We ran r2SCAN+D3(BJ) on C6H18SSi2 (C2/c) (at 8 GPa) and found that its theoretical min. direct gap is 5.004 eV.

When Pb2Sn2HgS5 (Cm) (+1% biaxial strain in the (001) plane) is calculated with DFT-PBEsol, the theoretical band-gap energy is 0.30 eV.

We ran OFR2 on V4Mo3Ru (P4/mmm) and found that its optical reflectance for 589 nm light is 62.40 %, its refractive index at 589 nm is 3.810, its imaginary refractive index (589 nm) is 4.171, its refractive index at 193 nm is 0.756 and its imaginary refractive index (193 nm) is 2.841.

We ran DFT-r2SCAN on Pt3Tl7 (Im-3m) and found that its volume is 23.9 A^3/atom.

We ran mBEEF on TiWPt2Si4 (P2/m) and found that its theoretical band-gap energy is 0.00 eV.

In experiments on TiS2 (C2/m), the volume is 39.12 Å³/atom (diffraction). We ran DFT-r2SCAN on TiS2 (P4_2/mnm) and found that its volume is 19.6 A^3/atom.

When SnGe5Te6 (P2/m) is calculated with PET-OMat-S (machine-learned potential) (remark: without LO-TO splitting), the top zone-centre optical mode is 150 cm^-1.

We ran DFT-PBEsol on Fe3GeO4 (I-42m) (at 6 GPa) (remark: not the ground state) and found that its theoretical band-gap energy is 0.00 eV.

We ran r2SCAN+rVV10 on MgTiFe4 (F-43m) (-0.5% uniaxial strain along [111]) (remark: doubtful) and found that its volume is 13.4 A^3/atom.

Experimentally, Ba2CaWO6 (I4/m) has an optical gap of 3.6 eV (at room temperature, from the onset of optical absorption). When Ba2CaWO6 (C2/m) is calculated with DFT-r2SCAN, the theoretical min. direct gap is 3.336 eV.

When HfNiSi3 (P2/m) is calculated with HLE17, the DOS near E_F (about ±0.2 eV) is 0.181 states/eV per atom.

We ran r2SCAN-L on Ag2Zn5Al (Pbam) (remark: doubtful: it includes the strain energy of another functional's geometry) and found that its formation energy per atom is 0.04 eV per atom.